Computed values

* Al<sub>5</sub>PAs<sub>4</sub> (No. 119): DFT (r2SCAN) harmonic mean of the directional hole effective masses 0.286 mₑ
* WMoIrCo (No. 47), +2.4% biaxial strain in (001), no Poisson relaxation: DFT (PBEsol) lowest ω<sub>opt</sub>(Γ) (< 0 if imaginary) 111.1 cm⁻¹
* Ti<sub>2</sub>GeC (No. 160): HISS volume 13.0 Å³/atom
* cubic LaOF (No. 216): B1WC (remark: without LO-TO splitting) highest-frequency Γ mode without LO–TO splitting 368 cm⁻¹
* trigonal Se (No. 152), under 6 GPa pressure: PET-MAD-S 1.6+D3(BJ) (machine-learned potential) volume 22.1 Å³/atom; vs measured: Se (P3121) at ambient pressure: volume 27.26 Å³/atom (diffraction)
* Be<sub>3</sub>ZnSe<sub>4</sub> (No. 215), under 10 GPa pressure: optB88-vdW calculated band gap 2.62 eV
* NaFeI<sub>4</sub> (No. 82): rev-vdW-DF2 (remark: not the ground state) maximum site-projected spin moment 3.523 μB
* LaLuCo<sub>2</sub>Si<sub>2</sub> (No. 74), -2.4% uniaxial deformation along [100]: DFT (r2SCAN) (remark: without LO-TO splitting) highest-frequency Γ mode without LO–TO splitting 421 cm⁻¹
* LaTaO4 (P4/nbm): DFT (r2SCAN) enthalpy of formation -3.49 eV atom⁻¹
* ScNiSi (No. 189), using the ScNiAl cell parameters: PBEsol+DMFT max. long-lived d moment (PM state) 0.037 μB, largest instantaneous d-shell magnetic moment 1.008 μB, mass enhancement factor 1.105
* Al<sub>2</sub>GaB<sub>2</sub>P<sub>5</sub> (No. 8): hybrid DFT (HSE06) enthalpy of formation -0.40 eV atom⁻¹
* LaAgIn<sub>5</sub> (No. 123): DFT (PBEsol) enthalpy of formation -0.31 eV atom⁻¹